HfTe (P63mc) by HSE06 => calculated bandgap 0.00 eV
GaN, +2% isotropic strain within the (10-10) plane by HSE06 => atomic volume 11.7 A^3/atom; vs measured: unstrained GaN (P63mc): volume = 11.52 Å³/atom (diffraction)
InAl$_{2}$S$_{3}$ (C2/m) by r2SCAN+D3(BJ) => formation energy per atom -0.92 eV atom⁻¹
Pb$_{7}$Si (R3m) by HSE06 => calculated bandgap 0.00 eV
Sb$_{3}$GaP$_{4}$ (P3m1), same cell size and shape as In$_{3}$GaP$_{4}$ by MACE-MPA-0 (machine-learned potential) => lowest q = 0 optical phonon frequency ν$_{opt}$ (minus sign if imaginary) -46.35 1/cm
zinc blende AlP, (111)-plane biaxial strain: +3%, cell clamped out of plane by r2SCAN => calculated bandgap 1.87 eV; vs measured: unstrained AlP (F-43m): band gap = 2.45 eV (300 K)
InGa$_{2}$NAs$_{2}$ (Cm) by r2SCAN => density 5.812 g/cc, nearest-neighbor distance averaged over all atoms 2.183 Å, lattice constant a 12.77 Å, lattice parameter b 3.808 Å, lattice parameter c 5.373 Å, interaxial angle β in the conventional cell 113.9 deg
TiRh$_{7}$ (Fm-3m), +3% isotropic strain within the (001) plane by WC => mean density of states in a window of roughly ±0.2 eV centred on E$_{F}$ 0.973 states/eV per atom